O3SiZn in R3c | HSE06 hybrid DFT | lowest optical phonon at the zone centre (negative if imaginary) 110.4 cm⁻¹
AlO4W in C2/m, biaxial ε∥ = +2%, (100) plane | r2SCAN-L (remark: doubtful) | electron effective mass 2.46 electron masses
HgPb3Se2Te2 in Cmmm | DFT (PBEsol) | volume 29.7 Å³ per atom
CdLa2Rh3 in R-3m | PET-MAD-S 1.6 (machine-learned potential) | bulk modulus 104 GPa
CeNi in Pm-3m | RPA@r2SCAN (remark: doubtful: it includes the strain energy of another functional's geometry) | formation energy -0.16 eV per atom; vs measured: CeNi (CrB type, Cmcm): formation enthalpy -60.6 kJ/mol, or -0.314 eV/atom
Fe2Mn in P-3m1 | r2SCAN meta-GGA (remark: doubtful) | volume 12.9 Å³ per atom
CdFe2Ti in P4/mmm | DFT (PBEsol) (remark: doubtful) | elastic constant C12 91.13 GPa | elastic constant C13 145.8 GPa | elastic constant C33 191.1 GPa | elastic constant C44 125.1 GPa | largest spin moment on one atom 1.472 μB | magnetocrystalline anisotropy (positive for an easy axis) 0.122 meV/atom
C28H26Sn2 in P-1 | PBEsol+D3(BJ) (remark: doubtful) | hole mass (harmonic mean over directions) 4.344 m_e
Föppl-structure LiO, -1.5% axial strain in the [1-100] direction | DD-r2SCANH | computed smallest direct gap 6.597 eV | median energy of the optical transitions 15.26 eV; vs measured: unstrained LiO (P63/mmc): optical gap 3.0 eV (powder, 295 K, UV/Vis diffuse reflectance)
inverse Heusler Mn2CoGe in F-43m | vdW-DF-cx | magnetic moment 0.75 μB per atom; vs measured: saturation moment per atom 0.7475 μB (polycrystal, 5 K, SQUID)
C2N2TaZr3 in R-3m, +2% biaxial strain parallel to (0001), zero out-of-plane strain | DFT (PBEsol) | computed band gap 0.00 eV
Ta3Zr in Fm-3m, lattice parameters set to TiTa3 values | BEEF-vdW | computed band gap 0.00 eV
BiSF in P3m1 | PBEsol+D3(BJ) | computed smallest direct gap 1.485 eV
Nb3Pt2Ti3 in Pmm2 | PET-OMat-S (machine-learned potential) (remark: without LO-TO splitting) | highest zone-center phonon 318 cm⁻¹
Pb3Sn3S2Se4 in P-3m1 | DFT (PBEsol) | lowest optical phonon at the zone centre (negative if imaginary) 31.59 cm⁻¹
CaAgS2 in P4/mmm | r2SCAN-L | volume 20.7 Å³ per atom
B2 FeRh in Pm-3m | HSE06 hybrid DFT | density of states within about 0.4 eV of the Fermi level 0.430 states/eV per atom | spin polarisation near the Fermi level -64.93 % | largest spin moment on one atom 3.647 μB; vs measured: ordered moment 3.3 μB (CsCl type, for Fe, antiferromagnetic state, low temperature, near-equiatomic)
AgO7ScV2 in C2, -1.6% axial strain in the [100] direction | r2SCAN meta-GGA | volume 13.7 Å³ per atom
Al2CNTi4 in P-31m, at p = 20 GPa | DFT (PBEsol) | density of states within about 0.4 eV of the Fermi level 0.395 states/eV per atom
BaSe3Ti in Pm-3m | r2SCAN meta-GGA | density of states within about 0.2 eV of the Fermi level 0.297 states/eV per atom | shear modulus (Hill average) 29.78 GPa | Young's modulus (Hill average) 77.66 GPa | elastic constant C11 101.6 GPa | elastic constant C12 48.28 GPa | elastic constant C44 32.07 GPa
TiCo3Pd5 in Imm2 | DFT (PBEsol) | formation energy -0.17 eV per atom
BaLa5Se8 in I-4, lattice parameters set to BaLa5S8 values | r2SCAN meta-GGA | density of states within about 0.4 eV of the Fermi level 0.523 states/eV per atom | shear modulus (Hill average) 46.64 GPa | Young's modulus (Hill average) 121.3 GPa | elastic constant C11 179.1 GPa | elastic constant C12 60.26 GPa | elastic constant C13 60.97 GPa
C32H30O8S2 in P-1, at p = 1.5 GPa | rVV10 | lattice constant a 4.882 Å | lattice constant b 10.20 Å | lattice constant c 13.04 Å | density 1.597 g/cm³ | mean distance to the nearest neighbour 1.163 Å | shortest distance from C to its first shell of neighbours 1.085 Å; vs measured: C32H30O8S2 (P-1): a = 5.055, b = 10.551, c = 13.479 Å (single crystal, 100 K, single-crystal X-ray diffraction, on the paper's own axes)
ReS3SeW, 2D sheet, uniaxial strain εxx = -1%, x ∥ shortest lattice vector | DFT (PBEsol) | computed band gap 0.00 eV